Task: estimate the LDA+SOC result for LiIn2AsTe2 in I-4m2, tetragonal.
Answer: bulk modulus 37 GPa

Q: What does DFT (PBEsol) give for K2MnCl4Br2 in I4/mmm, tetragonal (+2.4% biaxial (001) strain at constant perpendicular cell length)?
A: The net magnetic moment is 0.3 μB/atom.

Q: What does optB86b-vdW give for HfNbTiN3 in P312?
A: The volume is 11 Å³/atom.

Q: What does DFT (PBEsol) give for Ga2Al3P3As2 in R3m (+1% biaxial strain in the (0001) plane) (remark: doubtful)?
A: The static dielectric constant is 12.

Q: What does HSE06 hybrid DFT give for BaSe3 in Pc (remark: doubtful: it relaxed to a cell whose proportions differ from the given one's by over 8%)?
A: The calculated smallest direct gap is 1.656 eV and the hole mass (harmonic mean over directions) is 0.802 m_e.
In the lab, BaSe3 (P-421m) shows a smallest direct gap of 1.7 eV (powder, optical absorption edge).

Task: estimate the r2SCAN meta-GGA result for MgBeCu2F8 in P-1, triclinic (remark: doubtful).
Answer: mean electron effective mass 7.61 m_e

Q: What does r2SCAN meta-GGA give for Ti2W in I4/mmm, tetragonal (+3% equibiaxial strain in (001))?
A: The lattice constant a is 3.320 Å, the lattice constant c is 9.126 Å, the density is 9.231 g/cm³, the mean distance to the nearest neighbour is 2.738 Å, the shortest distance from Ti to its first shell of neighbours is 2.738 Å and the strain normal to the (001) plane is -4.642 %.

Task: estimate the HSE06 hybrid DFT result for Ta7W in Cmmm, orthorhombic.
Answer: lowest optical phonon at the zone centre (negative if imaginary) 95.89 cm⁻¹

Q: What does Stillinger-Weber (force field) give for Cd4Zn3S6Se in R3m (at 2 GPa)?
A: The volume is 22 Å³/atom.

Task: estimate the r2SCAN meta-GGA result for Pt3Pd3Ag3CdIn2 in Cmm2, orthorhombic.
Answer: volume 17 Å³/atom

Q: What does PET-OMAD-S (machine-learned potential) give for VPdSi2 in P4/mmm, tetragonal?
A: The formation energy is -0.4 eV/atom.

Task: estimate the r2SCAN+SOC result for Pb2MgSn2S5 in R-3m, rhombohedral.
Answer: volume 24 Å³/atom

Task: estimate the HISS result for PbMgSnSe3 in Imm2, orthorhombic.
Answer: volume 26 Å³/atom

Q: What does r2SCAN+D3(BJ) give for ZnAsSe2S in P-1 (remark: without LO-TO splitting)?
A: The highest zone-center phonon frequency is 406 cm-1.

Q: What does MS2 give for La2AuZnSi2 in P-6m2?
A: The calculated band gap is 0.0 eV.

Task: estimate the SevenNet-0 (machine-learned potential) result for In3Al2P4Sb in Imm2, orthorhombic (+1.6% [100] uniaxial strain).
Answer: lowest optical phonon at the zone centre (negative if imaginary) 45.12 cm⁻¹

Task: estimate the HSE06 hybrid DFT result for TiAl3-type Pd3In in I4/mmm, tetragonal.
Answer: density of states within about 0.2 eV of the Fermi level 0.274 states/eV per atom and mean Fermi velocity 9.345 10⁵ m/s

Q: What does DFT-LDA give for VIrCo in P63/mmc, hexagonal (+1.5% biaxial (0001) strain at constant perpendicular cell length)?
A: The density of states within about 0.2 eV of the Fermi level is 0.718 states/eV per atom, the energy relative to the unstrained cell is 12.24 meV/atom and the mean in-plane stress, positive in tension is 11.09 GPa.

Task: estimate the DFT (PBEsol) result for MgZn5S4Se2 in P3m1, trigonal.
Answer: elastic Debye temperature 312.5 K

Task: estimate the HSE06+D3(BJ) result for TiZr2S3Se3 in P3m1, trigonal.
Answer: lowest optical phonon at the zone centre (negative if imaginary) 31.91 cm⁻¹

Q: What does DFT (PBEsol) give for monoclinic Cu2GeS3 in Cc, monoclinic (+1.5% equibiaxial strain in (010))?
A: The volume is 18 Å³/atom.

Task: estimate the HSE06 hybrid DFT result for Y4InAl in P-6m2, hexagonal.
Answer: formation energy -0.4 eV/atom

Q: What does BLYP give for KRuSe2 in R3m, rhombohedral?
A: The volume is 25 Å³/atom.

Task: estimate the r2SCAN meta-GGA result for EuNi2Si2 in I4/mmm, tetragonal.
Answer: density of states within about 0.4 eV of the Fermi level 1.421 states/eV per atom and largest spin moment on one atom 6.705 μB